DFT results

- Ir1 K1 O8 P2 in C2/m, No. 12: r²SCAN volume 13.8 Å³ per atom
- Nb5Al3B in P63/mcm: r²SCAN density 6.46 g/cm³, energy above competing phases 15 meV/atom, cohesive energy 5.93 eV/atom, states at Fermi level 0.40 per eV per atom
- As1 Cu1 Na2 in Cmcm, No. 63: HSEsol calculated band gap 1.23 eV
- Al1 Rh1 Sc1 in Pnma, No. 62: r²SCAN bulk modulus 129 GPa
- I6 La1 Zr1 in P2/m, No. 10: r²SCAN+rVV10 volume 42.5 Å³ per atom
- Hf3Ti2Ni4Ir11 in P4/mmm: r²SCAN density 17.39 g/cm³, cohesive energy 7.00 eV/atom, states at Fermi level 0.572 per eV per atom
- B1 Ta2 Te2 in R3̄m, No. 166: r²SCAN density 9.79 g/cm³, energy above competing phases 149 meV/atom, cohesive energy 5.79 eV/atom, states at Fermi level 0.62 per eV per atom
- chromium nitride in P3̄m1, No. 164: r²SCAN volume 10.2 Å³ per atom; vs measured: CrN (Fm-3m): volume = 8.92 Å³/atom (diffraction)
- Na4HgCd2Zn in P-4m2, no spin: r²SCAN density 5.32 g/cm³, cohesive energy 1.13 eV/atom, states at Fermi level 0.39 per eV per atom
- SrPd2Au3 in P6/mmm: r²SCAN magnetic moment 0.00 μB per atom
- As2 Eu1 Os2 in I4/mmm, No. 139: r²SCAN formation energy -0.43 eV per atom
- Cs2MnPdCl6 in I4/mmm: r²SCAN+U+rVV10 formation energy -1.63 eV per atom